Simulation summary

According to DFT (PBEsol), W$_5$Nb$_3$ (No. 155) has a compression modulus of 261 GPa.
According to DFT (r2SCAN), Hf$_2$ZrC$_2$N (No. 164) has a compression modulus of 249 GPa.
At the DFT (PBEsol) level, WNbMo2 (Fm-3m) shows a compression modulus of 267 GPa.
At the DFT (PBEsol) level, Heusler ScNi$_2$In shows a compression modulus of 135 GPa.
At the DFT (PBEsol) level, ZrSiC$_2$ (No. 156) shows a compression modulus of 165 GPa.
At the DFT (PBE) level, Ag$_3$Pb (No. 221) shows a compression modulus of 66 GPa.
According to DFT (r2SCAN), HfMoC (No. 156) has a compression modulus of 222 GPa.
At the DFT (PBEsol) level, B2 CaCd (No. 221) shows a compression modulus of 36 GPa.
At the DFT (PBEsol) level, Hf2TaC3 (P-3m1) shows a compression modulus of 285 GPa.
Experiment gives unstrained BeTe (zinc blende (B3), F-43m) a bulk modulus of 66.8 GPa (powder, 300 K). According to DFT (PBEsol), B3 beryllium telluride (+1.6% biaxial strain in the (001) plane) has a compression modulus of 57 GPa.
At the PET-OMAD-S (machine-learned potential) level, CdSnSeTe (No. 156) shows a compression modulus of 33 GPa.
In experiments on unstrained ZnS (zincblende, F-43m), the bulk modulus is 75 GPa. According to DFT (PBEsol), cubic zinc monosulfide (+2.4% biaxial strain in the (001) plane) has a compression modulus of 74 GPa.
At the PET-OMAD-S (machine-learned potential) level, CoCu$_2$Al (No. 123) shows a compression modulus of 166 GPa.
According to PET-OMAD-S (machine-learned potential), CsYTe2 (R-3m) has a compression modulus of 28 GPa.
According to DFT (PBEsol), zincblende Si$_{0.5}$Ge$_{0.5}$ (No. 216) (-1% biaxial strain in the (001) plane) has a compression modulus of 86 GPa.
According to DFT (PBEsol), delafossite copper indium oxide (No. 166) has a compression modulus of 134 GPa.
According to DFT (PBEsol), TiWIrAl (F-43m) has a compression modulus of 226 GPa.
Experiment gives ScAl3 (L12 ordered cubic, Pm-3m) at ambient pressure a bulk modulus of 91.5 GPa (298 K). At the DFT (PBEsol) level, L12 scandium trialuminide (at 20 GPa) shows a compression modulus of 166 GPa.
According to PET-OMAD-S (machine-learned potential), Hf2VB6 (R-3m) has a compression modulus of 240 GPa.
According to PET-OMAD-S (machine-learned potential), ReSTe (F-43m) has a compression modulus of 86 GPa.
Experimentally, CaS (Fm-3m) at ambient pressure has a bulk modulus of 56.7 GPa (298 K, isothermal). According to DFT (PBE), oldhamite (calcium monosulfide) (at 2 GPa) has a compression modulus of 65 GPa.
According to DFT (PBEsol), TiAu$_2$Al (No. 225) has a compression modulus of 157 GPa.
In the lab, ZrN (Fm-3m) at ambient pressure shows a bulk modulus of 248 GPa. According to DFT (PBEsol), rocksalt zirconium(III) nitride (at 10 GPa) has a compression modulus of 313 GPa.
According to DFT (PBEsol), Hf$_2$Ga (No. 140) has a compression modulus of 128 GPa.
At the DFT (PBEsol) level, ordered ZnS$_{0.5}$Se$_{0.5}$ (No. 115) (-1% biaxial strain in the (001) plane) shows a compression modulus of 75 GPa.
According to PET-OMAD-S (machine-learned potential), Pt$_2$Cu$_3$ (No. 164) has a compression modulus of 167 GPa.
According to MACE-MPA-0 (machine-learned potential), Nb2VCN2 (P-6m2) has a compression modulus of 286 GPa.
According to PET-OMAD-S (machine-learned potential), CdCN$_2$ (cadmium carbodiimide) (No. 166) has a compression modulus of 92 GPa.
Experimentally, unstrained BP (F-43m) has a bulk modulus of 172 GPa. At the DFT (PBEsol) level, zinc-blende BP (F-43m) (-3% uniaxial strain along [111]) shows a compression modulus of 185 GPa.
At the PET-OMat-S (machine-learned potential) level, hexagonal nickel monoselenide shows a compression modulus of 110 GPa.
Experiment gives RuAl (Pm-3m) a bulk modulus of 208 GPa (polycrystal, experimental column of Table 8). According to RPBE, B2 ruthenium monoaluminide (No. 221) has a compression modulus of 193 GPa.
According to MACE-MPA-0 (machine-learned potential), BeZnS$_2$ (No. 115) has a compression modulus of 80 GPa.